{"formula": "CdClI", "sg": "P2₁/m", "case": "uniaxial strain ε = +2.4% along [001]", "xc": "r2SCAN+D3(BJ)", "mean atomic volume [Å³/atom]": 32}
{"formula": "Mg₂CdZnO₄", "sg": "P3m1", "case": "+1.2% (0001) biaxial strain", "xc": "r²SCAN", "mean atomic volume [Å³/atom]": 13}
{"formula": "Sr₂YBiO₂Te₃", "sg": "Cm", "case": "+2.4% (001) biaxial strain", "xc": "r²SCAN", "mean atomic volume [Å³/atom]": 29}
{"formula": "UPt₂In", "sg": "I4/mmm", "case": "ε_biax = +3% in the (001) plane, all other strains zero", "xc": "rev-vdW-DF2", "average DOS within approximately ±0.4 eV of the Fermi level [states/eV per atom]": 1.654, "maximum site-projected spin moment [μB]": 1.705}
{"formula": "cassiterite (stannic oxide)", "case": "-1.5% (100) biaxial strain", "xc": "GGA-PBEsol", "directional harmonic mean hole mass ⟨1/mh*⟩⁻¹ [m₀]": 1.692, "E(ε) − E(0) [meV/atom]": 4.395, "⟨σ∥⟩ (tension positive) [GPa]": -3.830}
{"formula": "Sc2In2GaN5", "sg": "R-3m", "xc": "r2SCAN+rVV10", "electron band mass [m₀]": 0.51}
{"formula": "Co2PtPd", "sg": "P4/mmm", "case": "+1% uniaxial strain along [001]", "xc": "SevenNet-l3i5 (machine-learned potential)", "mean atomic volume [Å³/atom]": 14}
{"formula": "Y₂Co₂In", "sg": "P4/mbm", "xc": "HSE", "calculated energy gap [eV]": 0.0}
{"formula": "Ga₂BNP₂", "sg": "Cm", "xc": "r²SCAN", "formation energy from the elements [eV atom⁻¹]": -0.4}
{"formula": "In2AlN3", "sg": "Cm", "xc": "mBJ", "calculated energy gap [eV]": 1.6}
{"formula": "NiAuAl₄", "sg": "P3m1", "xc": "GGA-PBEsol", "formation energy from the elements [eV atom⁻¹]": -0.2}
{"formula": "TiLiAu", "sg": "I4mm", "xc": "SevenNet-0 (machine-learned potential)", "remark": "not the ground state", "mean atomic volume [Å³/atom]": 16}
{"formula": "dimolybdenum nitride", "sg": "I4₁/amd", "case": "sheared by +1.2% between the [110] and [001] axes", "xc": "SCAN", "average DOS within approximately ±0.2 eV of the Fermi level [states/eV per atom]": 0.657}
{"formula": "C2H7N3O2", "sg": "P-1", "case": "at 3 GPa", "xc": "HISS", "electron band mass [m₀]": 2.69}
{"formula": "Nb2Co2GaBi", "sg": "I-42d", "xc": "r2SCAN+rVV10", "remark": "doubtful", "directional harmonic mean hole mass ⟨1/mh*⟩⁻¹ [m₀]": 0.792}
{"formula": "arsenic(III) telluride", "sg": "C2/m", "xc": "LDA", "remark": "doubtful: a label or description may not fit the structure that was computed", "calculated energy gap [eV]": 0.2, "experiment": "As2Te3 (amorphous): optical gap = 0.83 eV (298 K, Tauc gap)"}
{"formula": "nickel orthotitanate", "sg": "Fd-3m", "xc": "optB88-vdW", "maximum site-projected spin moment [μB]": 1.526}
{"formula": "DyLi₂Pb", "sg": "Fm-3m", "case": "at the lattice parameters of DyPd₂Pb", "xc": "TM", "net spin moment [μ_B/atom]": 1.1}
{"formula": "ZrTaN2", "sg": "Pmma", "case": "on the lattice of TaNbN2", "xc": "HSEsol+SOC", "calculated energy gap [eV]": 0.0}
{"formula": "C15 CaIr₂", "sg": "Fd-3m", "xc": "r²SCAN", "remark": "without LO-TO splitting", "ω_max(Γ) [cm-1]": 238}
{"formula": "Zr₂HfS₂Se₄", "sg": "P3m1", "case": "ε_biax = +1.5% in the (0001) plane, all other strains zero", "xc": "r2SCAN+rVV10", "strong-absorption onset (α = 10 μm⁻¹) [eV]": 1.740, "reflectance R at λ = 589 nm [%]": 40.89, "real refractive index (589 nm)": 4.006, "extinction coefficient k at 589 nm": 1.431, "real refractive index (193 nm)": 1.764, "extinction coefficient k at 193 nm": 2.062}
{"formula": "orthorhombic tridymite (SiO2)", "sg": "C2221", "xc": "HISS", "calculated minimum vertical band gap [eV]": 8.406, "experiment": "SiO2 (P42/mnm): optical gap = 8.75 eV (single crystal, 290 K, optical absorption threshold)"}
{"formula": "Pb3SnHg2Te6", "sg": "P3m1", "xc": "OFR2", "remark": "doubtful: it includes the strain energy of another functional's geometry", "formation energy from the elements [eV atom⁻¹]": -0.3}
{"formula": "In₅Ga₃As₈", "sg": "Pmm2", "case": "Pmm2-type order, 38% pairs of dissimilar atoms", "xc": "SevenNet-l3i5 (machine-learned potential)", "lowest ω_opt(Γ) (< 0 if imaginary) [cm-1]": 44.68}